First-principles data

| formula | space group | experimental value | functional | result |
|---|---|---|---|---|
| pyrite-type As₂Pt | - | formation enthalpy = -175.7 kJ/mol (powder, 298 K, torsion effusion decomposition pressures) | DFT (r2SCAN) | heat of formation -0.59 eV atom⁻¹ |
| LiO₄RbSe | P6₃ | - | DFT (r2SCAN) | NN Se–O separation 1.64 Å; NN Li–O separation 1.94 Å; NN Rb–O separation 2.96 Å |
| yttrium nickel germanide Y₅Ni₂Ge | I4/mcm | - | DFT (r2SCAN) | avg. Bader charge (Y) 1.32 e; avg. Bader charge (Ni) -2.04 e; avg. Bader charge (Ge) -2.41 e |
| C9H9NNaO7PS | P-1 | - | r²SCAN+rVV10 | NN P–O separation 1.51 Å; NN C–S separation 1.74 Å; NN Na–O separation 2.21 Å |